Computed values

According to PBE0, BaAg2SnS4 (I222) has a ΔHf of -0.91 eV atom⁻¹.

Experimentally, LaBr3 (P63/m) has a formation enthalpy of -904.3 kJ/mol (298.15 K, quoted from Cordfunke and Konings' critical assessment). According to BEEF-vdW, hexagonal lanthanum tribromide has a ΔHf of -2.05 eV atom⁻¹.

According to rVV10, NaYbS2 (R-3m) has a ΔHf of -1.68 eV atom⁻¹.

In experiments on Er1 Pt2 (Fd-3m), the formation enthalpy is -323.3 kJ/mol (powder, direct synthesis calorimetry). At the LAK level, Er1 Pt2 (Fd-3m, No. 227) shows a ΔHf of -1.12 eV atom⁻¹.